{"formula": "cubic vanadium(IV) carbide", "case": "under 3 GPa pressure", "xc": "RPBE", "DOS within ~0.2 eV of EF [states/eV per atom]": 0.572, "average electron speed at the Fermi level [10⁵ m/s]": 4.612}
{"formula": "PbSnTe2", "sg": "Pmma, No. 51", "case": "biaxial ε∥ = +1%, (001) plane", "xc": "optB88-vdW", "remark": "doubtful", "DOS within ~0.2 eV of EF [states/eV per atom]": 0.061}
{"formula": "ZrPb", "sg": "Pm-3m", "xc": "DFT (PBEsol)", "DOS within ~0.2 eV of EF [states/eV per atom]": 1.425}
{"formula": "Hf2SSe3", "sg": "P1, No. 1", "case": "using the Pt2SSe3 cell parameters", "xc": "DFT (PBE)", "DOS within ~0.2 eV of EF [states/eV per atom]": 0.097}
{"formula": "zirconium monosilicide (ZrSi)", "sg": "Cmmm, No. 65", "case": "using the TiSi cell parameters", "xc": "rSCAN", "DOS within ~0.2 eV of EF [states/eV per atom]": 0.318}
{"formula": "NiCu5Al2", "sg": "R-3m, No. 166", "xc": "DFT (PBE)", "DOS within ~0.2 eV of EF [states/eV per atom]": 0.319}
{"formula": "Cu3Zn2Al5", "sg": "Cm, No. 8", "case": "under uniaxial strain of +2.4% in the [001] direction", "xc": "DFT (PBEsol)", "DOS within ~0.2 eV of EF [states/eV per atom]": 0.291, "ΔE vs. the undeformed cell [meV/atom]": 1.313, "uniaxial stress σ (positive in tension) [GPa]": 1.280}
{"formula": "CuVOTe", "sg": "P4/nmm", "case": "+1% biaxial strain in the (001) plane", "xc": "DFT (PBEsol)", "DOS within ~0.2 eV of EF [states/eV per atom]": 0.565, "spin polarisation of the electronic states near the Fermi level [%]": 75.15, "maximum local spin moment [μ_B]": 2.022, "ΔE vs. the undeformed cell [meV/atom]": 1.755, "⟨σ∥⟩ (tension positive) [GPa]": 1.810}
{"formula": "TaCrP8", "sg": "C2, No. 5", "case": "+2% (001) biaxial strain, out-of-plane dimension fixed", "xc": "r2SCAN meta-GGA", "DOS within ~0.2 eV of EF [states/eV per atom]": 0.252}
{"formula": "AuCu3InBi", "sg": "P-6m2, No. 187", "xc": "r2SCAN meta-GGA", "DOS within ~0.2 eV of EF [states/eV per atom]": 0.280}
{"formula": "fcc elemental iron", "sg": "Fm-3m, No. 225", "xc": "AM05", "remark": "not the ground state", "DOS within ~0.2 eV of EF [states/eV per atom]": 1.620, "average electron speed at the Fermi level [10⁵ m/s]": 3.774, "maximum local spin moment [μ_B]": 0.000, "measured": "ordered moment 0.7 μB (fcc, for Fe, metastable fcc phase)"}
{"formula": "BaLi2", "sg": "P6/mmm, No. 191", "case": "using the BaAu2 cell parameters", "xc": "DFT (PBEsol)", "DOS within ~0.2 eV of EF [states/eV per atom]": 0.751, "average electron speed at the Fermi level [10⁵ m/s]": 3.846}
{"formula": "NbMn2Al", "sg": "Fm-3m, No. 225", "xc": "DFT (PBE)", "DOS within ~0.2 eV of EF [states/eV per atom]": 0.771, "average electron speed at the Fermi level [10⁵ m/s]": 2.249, "spin polarisation of the electronic states near the Fermi level [%]": -97.16, "maximum local spin moment [μ_B]": 1.202, "directionally averaged bare plasma frequency [eV]": 2.923, "direction-averaged resistivity scaling figure of merit (ρ0λ) [10⁻¹⁶ Ω m²]": 14.49}
{"formula": "SiC", "sg": "I-4m2", "xc": "PBE+D3(BJ)-ATM", "DOS within ~0.2 eV of EF [states/eV per atom]": 0.214}
{"formula": "Hf2Nb2CN3", "sg": "Pm, No. 6", "case": "biaxial ε∥ = -0.75%, (001) plane", "xc": "r2SCAN meta-GGA", "DOS within ~0.2 eV of EF [states/eV per atom]": 0.251, "ΔE vs. the undeformed cell [meV/atom]": 2.371, "⟨σ∥⟩ (tension positive) [GPa]": -4.246}
{"formula": "Pb5C3Ge2", "sg": "R3m, No. 160", "case": "under 3 GPa pressure", "xc": "r2SCAN meta-GGA", "DOS within ~0.2 eV of EF [states/eV per atom]": 0.279}
{"formula": "Ti3C2", "sg": "R3m, No. 160", "case": "biaxial ε∥ = +1%, (0001) plane", "xc": "optB86b-vdW", "DOS within ~0.2 eV of EF [states/eV per atom]": 0.461}
{"formula": "hcp elemental cadmium", "case": "[11-20] axis strained by +2.25%, remaining dimensions unchanged", "xc": "DFT-LDA", "DOS within ~0.2 eV of EF [states/eV per atom]": 0.305, "average electron speed at the Fermi level [10⁵ m/s]": 11.87}
{"formula": "TaNbTe4", "sg": "P-6m2, No. 187", "case": "biaxial ε∥ = -1%, (0001) plane", "xc": "rev-vdW-DF2", "DOS within ~0.2 eV of EF [states/eV per atom]": 0.995, "ΔE vs. the undeformed cell [meV/atom]": 2.089, "⟨σ∥⟩ (tension positive) [GPa]": -1.310}
{"formula": "AgAlO2", "sg": "I4mm", "case": "at 8 GPa", "xc": "DFT-LDA", "DOS within ~0.2 eV of EF [states/eV per atom]": 0.217, "average electron speed at the Fermi level [10⁵ m/s]": 3.231}
{"formula": "SrCu2Ga", "sg": "R-3m", "case": "+0.5% uniaxial strain along [0001]", "xc": "DFT (PBEsol)", "DOS within ~0.2 eV of EF [states/eV per atom]": 0.480, "average electron speed at the Fermi level [10⁵ m/s]": 6.229, "ΔE vs. the undeformed cell [meV/atom]": 0.112, "uniaxial stress σ (positive in tension) [GPa]": 0.450}
{"formula": "NbN", "sg": "Fm-3m", "xc": "vdW-DF-cx", "DOS within ~0.2 eV of EF [states/eV per atom]": 0.454, "average electron speed at the Fermi level [10⁵ m/s]": 8.548, "Voigt–Reuss–Hill shear modulus [GPa]": 140.4, "E_Hill [GPa]": 369.0, "elastic modulus C11 [GPa]": 723.5, "elastic modulus C12 [GPa]": 134.9, "measured": "shear modulus 165 GPa (Voigt average of elastic constants measured by neutron scattering), Young's modulus 400 GPa (sound velocity), C11 608 GPa (295 K, neutron scattering), C12 134 GPa (295 K, neutron scattering)"}
{"formula": "Pd2Ni2AuIn5", "sg": "Pm", "case": "+2% biaxial strain in the (001) plane", "xc": "LAK", "remark": "doubtful", "DOS within ~0.2 eV of EF [states/eV per atom]": 0.377}
{"formula": "cubic LaTiO3", "sg": "Pm-3m", "xc": "DFT (PBEsol)", "DOS within ~0.2 eV of EF [states/eV per atom]": 0.385}
{"formula": "Au3Ag3In2Sn", "sg": "P3m1, No. 156", "xc": "DFT (PBE)", "DOS within ~0.2 eV of EF [states/eV per atom]": 0.369}
{"formula": "Hf3ZrN4", "sg": "Pm-3m, No. 221", "xc": "DFT (PBE)", "DOS within ~0.2 eV of EF [states/eV per atom]": 0.330, "Voigt–Reuss–Hill shear modulus [GPa]": 154.1, "E_Hill [GPa]": 387.3, "elastic modulus C11 [GPa]": 567.9, "elastic modulus C12 [GPa]": 113.4, "elastic modulus C44 [GPa]": 118.3}
{"formula": "GaSb", "sg": "I-4m2", "case": "-2.25% uniaxial strain along [110]", "xc": "DFT (PBEsol)", "DOS within ~0.2 eV of EF [states/eV per atom]": 0.393, "average electron speed at the Fermi level [10⁵ m/s]": 12.01, "uniaxial stress σ (positive in tension) [GPa]": -2.552}
{"formula": "AgSi2", "sg": "I4/mcm, No. 140", "case": "using the CuSi2 cell parameters", "xc": "DFT (PBEsol)", "DOS within ~0.2 eV of EF [states/eV per atom]": 0.429}
{"formula": "In5Sn", "sg": "R32", "case": "+2% biaxial strain in the (0001) plane", "xc": "DFT-LDA", "remark": "doubtful: the k-mesh, or the interpolation on it, may be too coarse", "DOS within ~0.2 eV of EF [states/eV per atom]": 0.486}
{"formula": "TiSeTe", "case": "sheet, +2% uniaxial strain along a shortest lattice vector", "xc": "DFT-LDA", "DOS within ~0.2 eV of EF [states/eV per atom]": 0.446, "ΔE vs. the undeformed cell [meV/atom]": 2.273, "uniaxial membrane stress (negative in compression) [N/m]": 1.003}
{"formula": "Ru2Ni2CuAl5", "sg": "P2/m, No. 10", "case": "[001] axis strained by +2.4%, remaining dimensions unchanged", "xc": "DFT (PBEsol)", "DOS within ~0.2 eV of EF [states/eV per atom]": 0.354, "ΔE vs. the undeformed cell [meV/atom]": 6.095}
{"formula": "LaRh3Ga2", "sg": "P6/mmm, No. 191", "xc": "r2SCAN meta-GGA", "remark": "doubtful: the k-mesh, or the interpolation on it, may be too coarse", "DOS within ~0.2 eV of EF [states/eV per atom]": 0.569}